DFT results

Formula	Symmetry	System	Functional	Result	measured
VPbO2Se	P4/mmm, no. 123	-	PBE	volume per atom 16.2 Å³/atom	-
CuO	P42/mmc	-	PBEsol+D3(BJ)	density of states within about 0.2 eV of the Fermi energy 0.551 states/eV per atom; average v_F 3.026 10⁵ m/s	-
rock-salt ScS	Fm-3m	+4.5% biaxial strain in the (111) plane	PBE	computed bandgap energy 0.00 eV	unstrained ScS (Fm-3m): band gap = 0 eV (metallic, no gap)
PtWS4	P2/m, no. 10	same cell size and shape as WPtSe4	r2SCAN+rVV10	avg. NN distance r_NN 2.437 Å; average S-site bond length (3 nearest neighbors) 2.446 Å	-
HgPbS2	I4/mcm, no. 140	-	r2SCAN+rVV10	computed lowest direct bandgap 0.408 eV	-
IrSb3	Im-3	-2.4% uniaxial strain along [111]	r²SCAN	lowest q = 0 optical phonon frequency ν_opt (minus sign if imaginary) 85.14 1/cm	-
FeB-type TiSi	Pnma, no. 62	[100]–[010] shear strain: +1.2%	PBE	density of states within about 0.2 eV of the Fermi energy 0.315 states/eV per atom; strain energy 0.985 meV per atom; shearing stress 1.762 GPa	-
ScLaCdO4	I4mm, no. 107	-	SCAN	computed lowest direct bandgap 2.117 eV	-
Zr3GeO8	I-42m, no. 121	-	PBEsol	computed bandgap energy 4.06 eV	-
TiO2	P3121	-	PBEsol	lowest q = 0 optical phonon frequency ν_opt (minus sign if imaginary) 15.58 1/cm	-
Co3NiSiSn	P3m1	on the lattice of Co3NiSiGe	PBEsol	density of states within about 0.2 eV of the Fermi energy 0.865 states/eV per atom	-
Zn5Cd3S5Se3	Cm, no. 8	[010] axis strained uniaxially by +1.6%	Stillinger-Weber (force field)	volume per atom 22.9 Å³/atom	-